Calculated properties

| Compound | Symmetry | Theory | Volume [Å³/atom] | measured |
|---|---|---|---|---|
| Li3Sn2Cl7 | Cm, #8 | PBEsol | 21.0 | - |
| BaAl2O(BO3)2 | R32 | PBEsol | 14.8 | - |
| Ra2Pd2Cd | Immm, #71 | r2SCAN | 30.1 | - |
| Zr3Sn | I4/mmm, #139 | r2SCAN | 22.4 | Zr3Sn (Pm-3n): volume = 22.31 Å³/atom (diffraction) |
| RbLa2PaO6 | P-3m1, #164 | r2SCAN | 16.6 | - |
| PtCdSn | F-43m, #216 | r2SCAN+rVV10 | 21.4 | - |
| monoclinic InGaO3 | - | HSE06 | 12.3 | InGaO3 (P63/mmc): volume = 11.42 Å³/atom (diffraction) |
| Zr2S | P6_3/mmc, #194 | r2SCAN | 20.4 | - |
| Ba2TiO3(TeO3) | R3m | r2SCAN | 15.2 | - |
| alpha-lithium nitride | - | r2SCAN | 10.9 | volume = 11.36 Å³/atom (diffraction) |
| MgZn2P2 | Pmn2_1, #31 | r2SCAN | 19.5 | - |
| Hg3Se2Br2 | I2_13, #199 | r2SCAN+rVV10 | 29.1 | Hg3Se2Br2 (C2/m): volume = 28.79 Å³/atom (diffraction) |